DFT results

[r²SCAN+rVV10] Ba4AgTe3 [#47]: mean atomic volume = 42 A^3/atom
[r²SCAN+rVV10] Cr4GeTe8 [#216]: Fermi-level density of states = 0.27 per eV per atom
[r2SCAN] Ca2Pd3SnGe4 [#115]: L* = 76, a* coordinate in CIELAB color space = 5, color parameter b* = 5, CIELAB chroma = 7
[r2SCAN] Ni4RhCu4 [#139]: n(Ni 3d) per atom summed over filled states = 8.8, centroid of the occupied Ni 3d PDOS (EF = 0) = -1.88 eV, n(Rh 4d) per atom summed over filled states = 8.5, centroid of the occupied Rh 4d PDOS (EF = 0) = -2.94 eV, n(Cu 3d) per atom summed over filled states = 9.7, centroid of the occupied Cu 3d PDOS (EF = 0) = -2.99 eV
[r2SCAN] SrGa2Ge2O8 [#14]: dE_g/dP = 20.2 meV/GPa, computed band gap volume deformation potential = -1.40 eV, computed dE_g^dir/d ln V = -1.40 eV, bulk modulus of elasticity = 69.1 GPa
[HSE06] KYGeS4 [#4]: computed minimum direct band gap = 3.54 eV, bandgap calculated with spin–orbit coupling (SOC) = 3.44 eV [measured: band gap 3.15 eV]
[r2SCAN] lithium tetrachloroaluminate [#14]: energy offset between the first and second valence bands = 0.00 eV
[HSE06] lanthanum diphosphide [#14]: computed VBM–CBM gap = 0.3 eV
[r2SCAN] CaScAu4 [#123]: ρλ along the worst axis = 15.8 ×10⁻¹⁶ Ω m²
[r2SCAN] Ba2Au4InGa3 [#115]: Vzz(Ba) = 2.10 ×10²¹ V/m², ηQ(Ba) = 0.14, magnitude of the Ba quadrupole coupling constant = 12.0 MHz, Ba NQR frequency ν_NQR (highest line) = 6.02 MHz, Vzz(In) = -4.47 ×10²¹ V/m², ηQ(In) = 0.00
[r2SCAN] BaGeTeO6 [#163]: closest Ge–O contact distance = 1.91 angstrom, closest Te–O contact distance = 1.93 angstrom, closest Ba–O contact distance = 2.70 angstrom
[r²SCAN+rVV10] K2Ag2NpSe4 [#12]: magnitude of the Np spin magnetic moment with spin-orbit coupling = 2.93 μB
[r2SCAN] Sr2Pd6SnAs [R-3m]: average net Bader charge per Sr atom = 1.47 e, average net Bader charge per Pd atom = -0.55 e, average net Bader charge per Sn atom = 0.42 e, average net Bader charge per As atom = -0.09 e
[r2SCAN] MgGaSn4 [#14]: density of states at the Fermi level with spin-orbit coupling = 0.43 per eV per atom
[r2SCAN] FeRh3Ga2 [P-3m1]: wavelength of the dip in reflectivity = 720 nm, reflectance at the local minimum of the reflection spectrum = 46 %
[r²SCAN+U+rVV10] Ni5CoBr12 [C2/m]: spontaneous magnetization = 0.027 T